Calculated properties

xenotime holmium(III) phosphate
functional: r2SCAN0
B0: 166 GPa
experimental value: bulk modulus 152 GPa (zircon, single crystal, 300 K, high-pressure single-crystal XRD)

vanadium aluminium carbide MAX phase
functional: HSEsol
B0: 205 GPa
experimental value: bulk modulus 201 GPa (powder, synchrotron X-ray diffraction in diamond-anvil cell)

rhombohedral elemental antimony
functional: vdW-DF-cx
B0: 43 GPa
experimental value: bulk modulus 38.3 GPa (298 K)

rock-salt titanium(IV) carbide [Fm-3m]
functional: r2SCANh
B0: 272 GPa
experimental value: bulk modulus 240.1 GPa

MgFe2O4 [Imma]
functional: PBEsol, Reuss's bound at 300 K, on the crystal relaxed again in that
B0: 159 GPa
experimental value: MgFe2O4 (alloy, Fd-3m): bulk modulus 176.3 GPa (ultrasonics at 300 MPa)

α-quartz-type GaAsO4 [P3121]
functional: revPBE+D3
B0: 38 GPa

MgCr2O4 [Cmcm]
functional: PBE0
B0: 206 GPa
experimental value: bulk modulus 185.4 GPa (with its pressure derivative fixed at 4, by x-ray diffraction under pressure)

CuH [P63mc]
functional: revTPSS
B0: 124 GPa
experimental value: bulk modulus 72.5 GPa (298 K, DAC XRD compression)

cubic strontium metagermanate [Pm-3m]
functional: r2SCAN+rVV10
B0: 199 GPa
experimental value: bulk modulus 194 GPa (powder X-ray diffraction in a diamond anvil cell)

B2 caesium iodide
functional: r²SCAN
B0: 12 GPa
experimental value: bulk modulus 12.6 GPa (CsCl type, 286 K, adiabatic, from single-crystal constants, ultrasonic pulse)

Ti2InC [P63/mmc]
functional: optB86b-vdW
B0: 136 GPa
experimental value: bulk modulus 148 GPa (MAX phase)

face-centered cubic elemental lead
functional: OFR2
B0: 50 GPa
experimental value: bulk modulus 41 GPa

alpha-cobalt metal [P6_3/mmc]
functional: BLYP
B0: 188 GPa
experimental value: bulk modulus 190.1 GPa (hexagonal, single crystal, from elastic constants)

magnesite (magnesium carbonate)
functional: rVV10
B0: 112 GPa
experimental value: bulk modulus 113.8 GPa (calcite type, 298 K, adiabatic, Hill average from measured single-crystal stiffnesses, ultrasonic pulse)

monoclinic NaCrSi2O6 [C2/c]
functional: GGA-PBE
B0: 118 GPa
experimental value: bulk modulus 127.5 GPa (single crystal, single-crystal X-ray P-V data to 9.28 GPa)

wolfram
functional: PET-OMat, Reuss's bound at 300 K, on a structure that the potential relaxed and DFT didn't
B0: 289 GPa
experimental value: bulk modulus 311 GPa (bcc)

orthorhombic beryllium silicon nitride
functional: r2SCAN+D3
B0: 241 GPa

C15 ZrMo2 [Fd-3m]
functional: r2SCAN+D3
B0: 201 GPa
experimental value: bulk modulus 200.4 GPa (C15 Laves, polycrystal, sample with 5% Mo, corrected for porosity, ultrasonic pulse-echo)

nickel
functional: LDA
B0: 255 GPa
experimental value: bulk modulus 186 GPa (300 K)

orthorhombic potassium cyanide [Pmmn]
functional: RPBE, Reuss's bound, as under hydrostatic pressure
B0: 12 GPa
experimental value: KCN (NaCl type, Fm-3m): bulk modulus 14.3 GPa

tetragonal BaMn2P2 [I4/mmm]
functional: HSE
B0: 52 GPa

orthorhombic titanium(III) oxide chloride [Pmmn]
functional: r2SCAN, Reuss's bound, as under hydrostatic pressure
B0: 17 GPa
experimental value: bulk modulus 31 GPa (orthorhombic layered oxyhalide, ambient-pressure phase, 300 K, synchrotron x-ray powder diffraction)

baddeleyite (zirconium(IV) oxide)
functional: MS2
B0: 179 GPa
experimental value: bulk modulus 159 GPa (powder, 298 K, synchrotron X-ray diffraction under hydrostatic pressure)

aluminium nitride
functional: revPBE
B0: 187 GPa
experimental value: bulk modulus 210 GPa (wurtzite, 300 K)